First-principles data

GLLB-SC gives ZrSiC2 (P3m1) a calculated energy gap of 1.84 eV.
HISS gives NiFeZr4 (I422) a calculated energy gap of 0.00 eV.
HSE06 gives InGa3Al2Sb6 (Cm) a calculated energy gap of 0.82 eV.
r2SCAN+rVV10 gives NiPt2Ag3Bi6 (R-3) a calculated energy gap of 0.00 eV.
HISS gives Sc3As2S (Immm) (at p = 20 GPa) a calculated energy gap of 0.00 eV.
HSE06 predicts that Zn3Mg3S2Se4 (Cm) (fixed Cd3Zn3S2Se4 cell) has a calculated energy gap of 2.82 eV.
HISS predicts that Ga3Mg6Si2Ge (C2) ((001) plane strained biaxially by -1.6%) has a calculated energy gap of 0.00 eV.
r2SCAN+D3(BJ)-ATM gives ordered GaSb0.125P0.875 (F-43m) a calculated energy gap of 1.19 eV.
r2SCAN gives V2CdTe4 (C2/m) (fixed MgV2Te4 cell) a calculated energy gap of 0.00 eV.
rSCAN predicts that tantalum diselenide (R-3m) (-2.25% uniaxial deformation along [11-20], cell otherwise fixed) has a calculated energy gap of 0.00 eV. Experiment gives unstrained TaSe2 (P63/mmc) a band gap of 0 eV (a metal, no gap).
HISS gives perovskite YGaO3 (Pnma) a calculated energy gap of 7.08 eV.
r2SCAN+rVV10 predicts that CoRhBaP2 (I-4m2) has a calculated energy gap of 0.00 eV.
SG4 gives ordered Ba0.5Ca0.5Se (P63/mmc) a calculated energy gap of 1.62 eV.
r2SCAN+D3(BJ)-ATM gives Rb2CdF4 (I4/mmm) (+1.6% biaxial strain in the (001) plane) a calculated energy gap of 4.72 eV.
HSE06 gives Cd2ZnTe3 (P3m1) (+0.5% biaxial strain in the (0001) plane) a calculated energy gap of 1.54 eV.
GAM gives NiBa2SeO6 (Fm-3m) (remark: not the ground state) a calculated energy gap of 0.00 eV.
GW (G0W0 from r2SCAN) gives Ag2S3Mo3O16 (C2) a calculated energy gap of 4.14 eV.
HSE06 gives ordered PbGe0.25Sn0.75 (Amm2) ((010) plane strained biaxially by -0.8%) a calculated energy gap of 0.00 eV.
r2SCAN gives LaPbSbO6 (P312) (+1% biaxial strain in the (11-20) plane) a calculated energy gap of 2.70 eV.
CAM-B3LYP gives FeLaF6 (Fm-3m) ((110) plane strained biaxially by +0.8%) a calculated energy gap of 8.49 eV.
DD-r2SCANH predicts that HfZnO3 (R3c) (fixed ZnGeO3 cell) has a calculated energy gap of 7.05 eV.
HSE06 gives V2B3 (Cmcm) (+1% axial strain in the [100] direction) a calculated energy gap of 0.00 eV.
mBEEF gives Cd3SSeTe (Cm) a calculated energy gap of 1.09 eV.
HSE06 gives MnScLi2Se4 (P2/m) a calculated energy gap of 0.00 eV.
HSE06 gives Zn2SrBaO4 (Pmn21) a calculated energy gap of 3.82 eV.
SCAN+rVV10 predicts that YK2O6Br (Fm-3m) (fixed K2YO6I cell) has a calculated energy gap of 0.71 eV.
MS1 predicts that SnSrRb2Te4 (I-42m) has a calculated energy gap of 1.61 eV.
HSE06 predicts that ScZrRuZn (F-43m) has a calculated energy gap of 0.00 eV.
HSE06 gives cobalt carbodiimide (P63/mmc) (remark: doubtful: the cells may be in different spin or electronic states, so their differences needn't come from the stated change) a calculated energy gap of 0.00 eV.
evGW0@PBEsol predicts that Zn2Hg3MgS2Se4 (P1) has a calculated energy gap of 0.92 eV.
PBEsol predicts that TiMn2Mg2 (I4/mmm) (remark: doubtful) has a calculated energy gap of 0.00 eV.
N12-SX gives GaAg2BO4 (I-4) (+1.5% (001) biaxial strain, out-of-plane dimension fixed) a calculated energy gap of 1.95 eV.